DFT results

In the lab, bulk Rb2ZrCl4Br2 (alloy, Fm-3m) shows an optical gap of 3.78 eV (optical band gap). We ran HSEsol on the Rb₂ZrCl₄Br₂ (010) surface in C2/m (3.6 Å film) and found that its calculated minimum vertical band gap is 4.585 eV. When Pb₂CN₂Br₂ in C2/m is calculated with PBEsol, the mean atomic volume is 22.5 A^3/atom. When RbSmC₂O₆ in C2/c is calculated with r2SCAN, the calculated energy band gap is 0.89 eV. We ran HSE12 on Si replacing Sb in Au₅AgSb in P4/mmm (1 in 4) (remark: doubtful) and found that its electronic DOS in a window of about ±0.4 eV centered on the Fermi energy is 0.252 states/eV per atom.